Calculated properties

formula, symmetry, system, method, volume [Å³/atom], observed
Pt₂Ge (platinum germanide), "P6₃/mmc, No. 194", P = 10 GPa, PET-OMAD-S (machine-learned potential), 14.4, -
wurtzite SiC, -, -, Tersoff (force field), 10.4, volume = 10.34 Å³/atom (diffraction)
ordered In₀.₅Ga₀.₅P₀.₅Sb₀.₅, "R3m, No. 160", -1.5% [11-20] uniaxial strain, PBEsol, 26.9, -
LuInGa₂O₆ (lutetium indium gallium oxide), "R3, No. 146", -, PBEsol, 11.1, -